First-principles data

formula	symmetry	case	experimental value	theory	remark	ε(0)
SrCO3	Imm2, No. 44	-	SrCO3 (strontianite): static permittivity 8.85 (at 167 kHz)	PBEsol	-	8
defect stannite ZnIn2Se4	I-42m, No. 121	-	-	r2SCAN	-	10
Be3ZnS2Se2	R3m, No. 160	(0001) in-plane biaxial strain of -3%	-	r2SCAN	-	8
InHOSe	P21/m	-	-	PBEsol	doubtful	11
CdHfF6	Fm-3m, No. 225	-	-	AM05	-	6
RbScPH	P6_3mc, No. 186	-	-	PBEsol	-	9
Zn2CdSe2Te	Cmc2_1, No. 36	-	-	PBEsol	doubtful	11
SnGeHfO6	P312, No. 149	-	-	PBEsol	-	19
ordered CsNa0.5Li0.5Se	P-4m2, No. 115	-	-	PBEsol	-	10
TiGeO4	I-4m2	-3.6% biaxial strain in the (110) plane, other dimensions held	-	r2SCAN	-	15
LaLu3N2Se2F2	Cm, No. 8	under biaxial strain of +1% in the (010) plane, other dimensions fixed	-	PBEsol	-	16
KTlPb2Cl6	R3	+2% biaxial strain in the (10-10) plane	-	PBEsol	-	18
Ca2SnF8	C2/m, No. 12	strained +1.5% in shear between [010] and [001]	-	PBEsol	-	8
Ba4Hf3O10	I4/mmm, No. 139	at 2 GPa	-	PBEsol	-	36
OsRuP4	P2/m	on the lattice of OsRuAs4	-	PBEsol	doubtful	39
ordered Rb0.5K0.5NaSe0.75S0.25	I4mm, No. 107	-	-	r2SCAN	-	9
ZnO2	Pa-3	+0.5% biaxial strain in the (110) plane	-	PBEsol	-	11
RbNaZnS2	C2/c, No. 15	-	-	PBEsol	-	10
Na3Ag2AuF6	C2/m, No. 12	(001) in-plane biaxial strain of +1.6%	-	PBEsol	-	6
RbSrCaO6I	R3, No. 146	-	-	r2SCAN	-	9
Al5P3As2	Cm	at 2 GPa	-	r2SCAN	-	10
AgGaS2	R-3m, No. 166	-	AgGaS2 (chalcopyrite, I-42d): static permittivity 8.37	r2SCAN	-	12
Al3ScO6	R-3, No. 148	-	-	PBEsol	-	35
MgV2O6	C2/m, No. 12	-3.6% uniaxial deformation along [100], cell otherwise fixed	-	PBEsol	doubtful: a label or description may not fit the structure that was computed	12
Cs3ReO4	I-42m	-	-	r2SCAN+D3(BJ)	-	9
RbNa2TaSe4	I-42m, No. 121	at 2 GPa	-	r2SCAN	-	8
ordered CaAl1.5Ga0.5Te4	Pm, No. 6	-	-	PBEsol	doubtful	15
RbKPdBrCl3	Pm, No. 6	-	-	PBEsol	-	5
CO2	I-4m2, No. 119	-	CO2 (Pa-3): static permittivity 2.12 (polycrystal, 96% dense, time-domain reflectometry)	r2SCAN+D3(BJ)	-	6
PbTi2O5	Pmmn	-	-	r2SCAN	-	30
NiAs-type BaO	P6_3/mmc, No. 194	ε_[1-100] = -2.4%, uniaxial	unstrained BaO (Fm-3m): static permittivity 34 (dielectric measurement up to radio frequencies)	PBEsol	-	26
ordered Mg0.2Zn0.8S0.8Se0.2	R3m, No. 160	(0001) in-plane biaxial strain of +3%	-	PBEsol	-	9